Computed values

PBE+D3(BJ) gives monoclinic ZnNSe3 (space group C2/m, monoclinic) (under 1.5 GPa pressure) a cell volume per atom of 18.8 A^3/atom. GFN1-xTB (tight binding) gives cubic Pt (space group Fm-3m, cubic) (-0.5% biaxial strain parallel to (001)) a cell volume per atom of 17.3 A^3/atom. When unstrained Pt (Fm-3m) is measured, the volume is 15.08 Å³/atom (diffraction). DFT (PBE) predicts that cubic InFeSm4 (space group F-43m, cubic) has a lattice constant a of 13.72 angstrom. MACE-MPA-0 (machine-learned potential) predicts that orthorhombic NiFe3B2 (space group Fmm2, orthorhombic) (under uniaxial strain of -3% in the [001] direction) has a total energy per atom referenced to zero strain of 9.325 meV/atom and a tension-positive uniaxial stress of -11.19 GPa. PBE+rVV10L predicts that Ge2Ga2Se5 (space group P-3m1) has a computed VBM–CBM gap of 0.00 eV. PBE+SOC gives cubic AlRu (space group Pm-3m, cubic) (same cell size and shape as NiAl) a DOS within ~0.2 eV of EF of 0.625 states/eV per atom. DFT (r2SCAN) predicts that cubic FeZrBa2O6 (space group Fm-3m, cubic) (under 12 GPa pressure) has a computed VBM–CBM gap of 0.00 eV. DFT (PBEsol) gives rhombohedral NiPt2Co (space group R-3m, rhombohedral) (remark: doubtful) a magnetization M of 0.76 Bohr magnetons per atom.